Formula, Space group, System, Method, Remark, Result, measured
tetragonal strontium rhodium phosphide (SrRh2P2), "I4/mmm, tetragonal", -, r2SCAN, -, a-axis length 3.927 Å; unit cell dimension c 11.96 Å, "a = 3.937, c = 11.715 Å (single crystal, 297.9 K, single-crystal X-ray diffraction)"
trigonal yttrium gallium antimonide (Y6GaSb2), "P31m, trigonal", "neutral Ga_{Sb}, simulation box of 27 atoms", PBEsol, -, "near-Fermi-level density of states (DOS, window half-width ≈ 0.4 eV) 1.358 states/eV per atom", -
rhombohedral vanadium gallium carbide (V2GaC), "R3m, rhombohedral", -, r2SCAN, -, cell volume per atom 11.8 Å³/atom, -
Li2HgBr4, I-4, -, PBEsol0, -, bulk modulus B 13 GPa, -
Cs2PuO2Br4, C2/m, -, r2SCAN, -, magnetization M 0.22 μB per atom, -
Ta3W2Mo2P7, P3m1, "neutral P vacancy (site 1 of 7), 42-atom cell, from the pure elements", MACE-MPA-0 (machine-learned potential), -, formation energy E_f 2.80 eV, -
orthorhombic strontium silver selenide (SrAg5Se4), "Immm, orthorhombic", "(100) facet, 6.3 Å thick film", HSE06, -, work function φ 4.63 eV, -
orthorhombic scandium rhodium silicide (ScRhSi3), "Cmmm, orthorhombic", "(100) facet, 7.8 Å thick film", HSE06, doubtful: it includes the strain energy of another functional's geometry, E_surf 1.59 J/m^2, -